[r2SCAN+D4] SiTeSe in P21/c, No. 14: lattice thermal conductivity along a at 300 K by the Boltzmann equation in r2SCAN = 0.67 W/(m K), lattice thermal conductivity along b at 300 K by the Boltzmann equation in r2SCAN = 1.36 W/(m K), lattice thermal conductivity along c at 300 K by the Boltzmann equation in r2SCAN = 2.20 W/(m K), share of the heat-carrying phonons' scattering that is by four-phonon collisions at 300 K by the Boltzmann equation in r2SCAN = 14.5 %, free path beyond which half of the heat is carried at 300 K by the Boltzmann equation in r2SCAN = 16.3 nm, mean lattice thermal conductivity with one isotope of each element at 300 K by the Boltzmann equation in r2SCAN = 1.40 W/(m K)
[DFT (r2SCAN)] Mg2WO5 in Cmcm: lattice thermal conductivity along a at 300 K by the Boltzmann equation in r2SCAN = 5.19 W/(m K), lattice thermal conductivity along b at 300 K by the Boltzmann equation in r2SCAN = 2.31 W/(m K), lattice thermal conductivity along c at 300 K by the Boltzmann equation in r2SCAN = 2.67 W/(m K), free path beyond which half of the heat is carried at 300 K by the Boltzmann equation in r2SCAN = 8.4 nm, mean lattice thermal conductivity with one isotope of each element at 300 K by the Boltzmann equation in r2SCAN = 3.40 W/(m K), share of the heat-carrying phonons' scattering that is by four-phonon collisions at 300 K by the Boltzmann equation in r2SCAN = 18.2 %
[DFT (r2SCAN)] Al2GeS in I-42d, No. 122: lattice thermal conductivity along a at 300 K by the Boltzmann equation in r2SCAN = 16.33 W/(m K), lattice thermal conductivity along b at 300 K by the Boltzmann equation in r2SCAN = 16.33 W/(m K), lattice thermal conductivity along c at 300 K by the Boltzmann equation in r2SCAN = 17.46 W/(m K), free path beyond which half of the heat is carried at 300 K by the Boltzmann equation in r2SCAN = 146.4 nm, mean lattice thermal conductivity with one isotope of each element at 300 K by the Boltzmann equation in r2SCAN = 17.47 W/(m K), share of the heat-carrying phonons' scattering that is by four-phonon collisions at 300 K by the Boltzmann equation in r2SCAN = 6.9 %
[r2SCAN+rVV10] Li4SrP2 in R-3m: lattice thermal conductivity along a at 300 K by the Boltzmann equation in r2SCAN = 4.49 W/(m K), lattice thermal conductivity along b at 300 K by the Boltzmann equation in r2SCAN = 4.49 W/(m K), lattice thermal conductivity along c at 300 K by the Boltzmann equation in r2SCAN = 3.03 W/(m K), free path beyond which half of the heat is carried at 300 K by the Boltzmann equation in r2SCAN = 25.8 nm, mean lattice thermal conductivity with one isotope of each element at 300 K by the Boltzmann equation in r2SCAN = 4.07 W/(m K), share of the heat-carrying phonons' scattering that is by four-phonon collisions at 300 K by the Boltzmann equation in r2SCAN = 6.3 %
[DFT (r2SCAN)] olivine-type CaMgGeO4: lattice thermal conductivity along a at 300 K by the Boltzmann equation in r2SCAN = 5.09 W/(m K), lattice thermal conductivity along b at 300 K by the Boltzmann equation in r2SCAN = 7.40 W/(m K), lattice thermal conductivity along c at 300 K by the Boltzmann equation in r2SCAN = 7.97 W/(m K), free path beyond which half of the heat is carried at 300 K by the Boltzmann equation in r2SCAN = 44.0 nm, mean lattice thermal conductivity with one isotope of each element at 300 K by the Boltzmann equation in r2SCAN = 6.93 W/(m K), share of the heat-carrying phonons' scattering that is by four-phonon collisions at 300 K by the Boltzmann equation in r2SCAN = 3.4 %
[r2SCAN+rVV10] Y5CuTe4 in I4/m, No. 87 (remark: without scattering by electrons; metallic, and in good metals electrons carry most of the heat; the lattice part leaves out scattering by electrons, so may be too high): lattice thermal conductivity along a at 300 K by the Boltzmann equation in r2SCAN = 6.40 W/(m K), lattice thermal conductivity along b at 300 K by the Boltzmann equation in r2SCAN = 6.40 W/(m K), lattice thermal conductivity along c at 300 K by the Boltzmann equation in r2SCAN = 11.07 W/(m K), mean lattice thermal conductivity with one isotope of each element at 300 K by the Boltzmann equation in r2SCAN = 8.09 W/(m K), lattice thermal conductivity in its best direction at 300 K by the Boltzmann equation in r2SCAN = 11.07 W/(m K)
[DFT (r2SCAN)] stillwellite-type barium borophosphate: lattice thermal conductivity along a at 300 K by the Boltzmann equation in r2SCAN = 1.59 W/(m K), lattice thermal conductivity along b at 300 K by the Boltzmann equation in r2SCAN = 1.59 W/(m K), lattice thermal conductivity along c at 300 K by the Boltzmann equation in r2SCAN = 4.69 W/(m K), free path beyond which half of the heat is carried at 300 K by the Boltzmann equation in r2SCAN = 12.1 nm, mean lattice thermal conductivity with one isotope of each element at 300 K by the Boltzmann equation in r2SCAN = 2.70 W/(m K), share of the heat-carrying phonons' scattering that is by four-phonon collisions at 300 K by the Boltzmann equation in r2SCAN = 14.8 %
[DFT (r2SCAN)] CZTS (Cu2ZnSnS4) in I-4, No. 82: lattice thermal conductivity along a at 300 K by the Boltzmann equation in r2SCAN = 9.29 W/(m K), lattice thermal conductivity along b at 300 K by the Boltzmann equation in r2SCAN = 9.29 W/(m K), lattice thermal conductivity along c at 300 K by the Boltzmann equation in r2SCAN = 9.56 W/(m K), free path beyond which half of the heat is carried at 300 K by the Boltzmann equation in r2SCAN = 204.2 nm, mean lattice thermal conductivity with one isotope of each element at 300 K by the Boltzmann equation in r2SCAN = 9.48 W/(m K), share of the heat-carrying phonons' scattering that is by four-phonon collisions at 300 K by the Boltzmann equation in r2SCAN = 18.0 %; vs measured: thermal conductivity 5.1 W/(m K) (single crystal, 295 K, 3-omega method)
[DFT (r2SCAN)] ordered Sn0.75Ge0.25O2 in Immm, No. 71: lattice thermal conductivity along a at 300 K by the Boltzmann equation in r2SCAN = 34.51 W/(m K), lattice thermal conductivity along b at 300 K by the Boltzmann equation in r2SCAN = 22.19 W/(m K), lattice thermal conductivity along c at 300 K by the Boltzmann equation in r2SCAN = 22.99 W/(m K), free path beyond which half of the heat is carried at 300 K by the Boltzmann equation in r2SCAN = 65.4 nm, mean lattice thermal conductivity with one isotope of each element at 300 K by the Boltzmann equation in r2SCAN = 27.66 W/(m K), share of the heat-carrying phonons' scattering that is by four-phonon collisions at 300 K by the Boltzmann equation in r2SCAN = 3.2 %
[r2SCAN+rVV10] MgMnTe2 in P-4m2 (remark: without scattering by spins): lattice thermal conductivity along a at 300 K by the Boltzmann equation in r2SCAN = 10.12 W/(m K), lattice thermal conductivity along b at 300 K by the Boltzmann equation in r2SCAN = 10.12 W/(m K), lattice thermal conductivity along c at 300 K by the Boltzmann equation in r2SCAN = 10.58 W/(m K), mean lattice thermal conductivity with one isotope of each element at 300 K by the Boltzmann equation in r2SCAN = 10.55 W/(m K), lattice thermal conductivity in its best direction at 300 K by the Boltzmann equation in r2SCAN = 10.58 W/(m K)
[r2SCAN+rVV10] Sr4GeI4 in C2/m, No. 12: lattice thermal conductivity along a at 300 K by the Boltzmann equation in r2SCAN = 0.76 W/(m K), lattice thermal conductivity along b at 300 K by the Boltzmann equation in r2SCAN = 1.57 W/(m K), lattice thermal conductivity along c at 300 K by the Boltzmann equation in r2SCAN = 1.10 W/(m K), free path beyond which half of the heat is carried at 300 K by the Boltzmann equation in r2SCAN = 23.5 nm, mean lattice thermal conductivity with one isotope of each element at 300 K by the Boltzmann equation in r2SCAN = 1.21 W/(m K), share of the heat-carrying phonons' scattering that is by four-phonon collisions at 300 K by the Boltzmann equation in r2SCAN = 9.9 %
[r2SCAN+rVV10] BaMg2P2 in P-3m1, No. 164: lattice thermal conductivity along a at 300 K by the Boltzmann equation in r2SCAN = 7.45 W/(m K), lattice thermal conductivity along b at 300 K by the Boltzmann equation in r2SCAN = 7.45 W/(m K), lattice thermal conductivity along c at 300 K by the Boltzmann equation in r2SCAN = 5.65 W/(m K), free path beyond which half of the heat is carried at 300 K by the Boltzmann equation in r2SCAN = 54.1 nm, mean lattice thermal conductivity with one isotope of each element at 300 K by the Boltzmann equation in r2SCAN = 6.96 W/(m K), share of the heat-carrying phonons' scattering that is by four-phonon collisions at 300 K by the Boltzmann equation in r2SCAN = 4.0 %
[DFT (r2SCAN)] γ-zinc orthophosphate: lattice thermal conductivity along a at 300 K by the Boltzmann equation in r2SCAN = 1.59 W/(m K), lattice thermal conductivity along b at 300 K by the Boltzmann equation in r2SCAN = 0.93 W/(m K), lattice thermal conductivity along c at 300 K by the Boltzmann equation in r2SCAN = 1.52 W/(m K), free path beyond which half of the heat is carried at 300 K by the Boltzmann equation in r2SCAN = 5.0 nm, mean lattice thermal conductivity with one isotope of each element at 300 K by the Boltzmann equation in r2SCAN = 1.31 W/(m K), share of the heat-carrying phonons' scattering that is by four-phonon collisions at 300 K by the Boltzmann equation in r2SCAN = 20.7 %
[r2SCAN+rVV10] zirconium molybdate (ZrMo2O8) in C2/m, No. 12: lattice thermal conductivity along a at 300 K by the Boltzmann equation in r2SCAN = 2.10 W/(m K), lattice thermal conductivity along b at 300 K by the Boltzmann equation in r2SCAN = 2.83 W/(m K), lattice thermal conductivity along c at 300 K by the Boltzmann equation in r2SCAN = 1.51 W/(m K), free path beyond which half of the heat is carried at 300 K by the Boltzmann equation in r2SCAN = 8.0 nm, mean lattice thermal conductivity with one isotope of each element at 300 K by the Boltzmann equation in r2SCAN = 2.15 W/(m K), share of the heat-carrying phonons' scattering that is by four-phonon collisions at 300 K by the Boltzmann equation in r2SCAN = 23.1 %
[r2SCAN+rVV10] BaCa2Sb2 in P-3m1: lattice thermal conductivity along a at 300 K by the Boltzmann equation in r2SCAN = 3.27 W/(m K), lattice thermal conductivity along b at 300 K by the Boltzmann equation in r2SCAN = 3.27 W/(m K), lattice thermal conductivity along c at 300 K by the Boltzmann equation in r2SCAN = 3.63 W/(m K), free path beyond which half of the heat is carried at 300 K by the Boltzmann equation in r2SCAN = 33.9 nm, mean lattice thermal conductivity with one isotope of each element at 300 K by the Boltzmann equation in r2SCAN = 3.42 W/(m K), share of the heat-carrying phonons' scattering that is by four-phonon collisions at 300 K by the Boltzmann equation in r2SCAN = 9.9 %
[r2SCAN+rVV10] chalcopyrite AGSe in I-42d, No. 122: lattice thermal conductivity along a at 300 K by the Boltzmann equation in r2SCAN = 0.70 W/(m K), lattice thermal conductivity along b at 300 K by the Boltzmann equation in r2SCAN = 0.70 W/(m K), lattice thermal conductivity along c at 300 K by the Boltzmann equation in r2SCAN = 0.61 W/(m K), free path beyond which half of the heat is carried at 300 K by the Boltzmann equation in r2SCAN = 4.1 nm, mean lattice thermal conductivity with one isotope of each element at 300 K by the Boltzmann equation in r2SCAN = 0.67 W/(m K), share of the heat-carrying phonons' scattering that is by four-phonon collisions at 300 K by the Boltzmann equation in r2SCAN = 33.4 %; vs measured: thermal conductivity 1.1 W/(m K) (single crystal, in the basal plane), thermal conductivity 1 W/(m K) (single crystal, along c)